Experimentally, Li5Tl2 (R-3m) has a volume of 18.71 Å³/atom (diffraction).
Q: What does r2SCAN give for Li5Tl2 (space group R-3m)?
A: The V/N is 18.5 Å³/atom.

Task: estimate the r2SCAN result for TaWNi6 (space group Pmm2).
Answer: V/N 11.8 Å³/atom

Q: What does r2SCAN give for CaTaBO5 (space group C2/c)?
A: The V/N is 11.0 Å³/atom.

Task: estimate the r2SCAN result for CaNi2Sn2 (space group C2/m).
Answer: V/N 20.2 Å³/atom